When the (110) face of Cd$_{2}$SSe (P4/mmm) (8.3 Å thick) is calculated with r²SCAN+rVV10 (remark: doubtful: the gap is so narrow that the bands may be crossed or inverted), the computed min. direct gap is 1.019 eV. When a slab cut parallel to the (100) plane of Au$_{5}$Ag intermetallic (thickness ≈ 14 Å, indexed as {111} in the underlying cubic cell) is calculated with PBEsol+SOC, the electronic DOS in a window of about ±0.2 eV centered on the Fermi energy is 0.308 states/eV per atom. When the (100) face of WMo intermetallic (Cmmm) (9.5 Å thick) is calculated with DFT (PBE), the work function φ is 4.02 eV. Experimentally, the (110) surface of ZnS (F-43m) has an ionisation energy of 7.5 eV ((110) face, photoemission). When the (110) surface of zinc-blende ZnS (F-43m) (3.9 Å film) is calculated with r2SCAN meta-GGA, the VBM depth below vacuum is 6.34 eV. When the (110) surface of Pt2Mo-type VNi2 (Immm) (10.3 Å film) is calculated with DFT (PBE), the average nearest-neighbor distance ⟨d$_{NN}$⟩ is 2.463 Å, the slab thickness d between the centres of the outermost atoms is 8.197 Å and the shortest interatomic distance is 2.444 Å. When the (110) face of tetragonal lanthanum vanadate (I4$_{1}$/amd) (10.5 Å thick) is calculated with DFT-LDA, the VBM depth below vacuum is 7.36 eV. When a sheet of In2GaSe3 is calculated with PBE0@PBE (remark: doubtful), the conduction band minimum below the vacuum level is 3.91 eV. We ran DFT (PBE) on the (111) face of aluminum (14.0 Å thick) and found that its electronic DOS in a window of about ±0.2 eV centered on the Fermi energy is 0.467 states/eV per atom.